Computed values

Compound  Symmetry  System  Theory  Remark  Result  lab value
cubic perovskite BaTiO3  -  uniaxially strained by +1.5% along [111]  PBEsol  -  mean atomic volume 13 Å³ per atom  unstrained BaTiO3 (Pm-3m): volume 13.14 Å³/atom (298 K, diffraction)
Ba4Ni5P5  Cmcm  -  PBE  -  mean atomic volume 20 Å³ per atom  -
CsLiZnF4  P4/mmm  at 8 GPa  PBE+D3  -  hole conductivity effective mass (directional harmonic mean) 1.341 m₀  -
Ba3HfTi2O9  P-3m1  -  PBEsol  -  mean atomic volume 13 Å³ per atom  -
Fe2CoIn  P4/mmm  -  PBE  -  elastic stiffness c12 149.8 GPa; elastic stiffness c13 109.6 GPa; elastic stiffness c33 212.1 GPa; elastic stiffness c44 80.69 GPa; highest spin magnetic moment among all atomic sites 2.567 μ_B; isotropic Poisson ratio (VRH) 0.329  -
double perovskite Ba2LaIrO6  R-3  under biaxial strain of -2.4% in the (0001) plane  PBE  -  total magnetic moment per atom 0.2 Bohr magnetons per atom  -
Fe3Se4  C2/m  spins alternating (010) planes  PBE  -  total magnetic moment per atom 0.0 Bohr magnetons per atom  Fe3Se4 (C2/m): saturation moment per atom 0.1671 μB (powder, experimental value quoted from Tewari 2020)
Hf3Ta3Al6C10  P-3m1  -  PBEsol  -  calculated density 8.992 g cm⁻³; mean nearest-neighbour distance 2.100 angstrom; lattice parameter a 3.282 angstrom; lattice constant c 26.92 angstrom; average distance from the Ta site to the atoms in its nearest-neighbour shell 2.246 angstrom  -
NbMoSe2Te2  P2/m  -  LDA  doubtful: it relaxed to a cell whose proportions differ from the given one's by over 8%  mean atomic volume 23 Å³ per atom  -
Ni3Au3InSn  Pmm2  -  PBEsol  -  lattice parameter a 2.917 angstrom; b 7.567 angstrom; lattice constant c 6.031 angstrom; calculated density 12.48 g cm⁻³; mean nearest-neighbour distance 2.525 angstrom  -
Li2MgSb2O7  I4/mmm  -  PBE  -  lattice parameter a 3.925 angstrom; lattice constant c 18.43 angstrom; calculated density 4.603 g cm⁻³; mean nearest-neighbour distance 2.036 angstrom; shortest bond length from O to its first coordination sphere 1.942 angstrom; maximum distance from O to its first-shell neighbors 2.080 angstrom  -
Ga4N3As  Pmm2  -  revTPSS  -  density of states N(E) averaged over approximately E_F ± 0.2 eV 0.093 states/eV per atom  -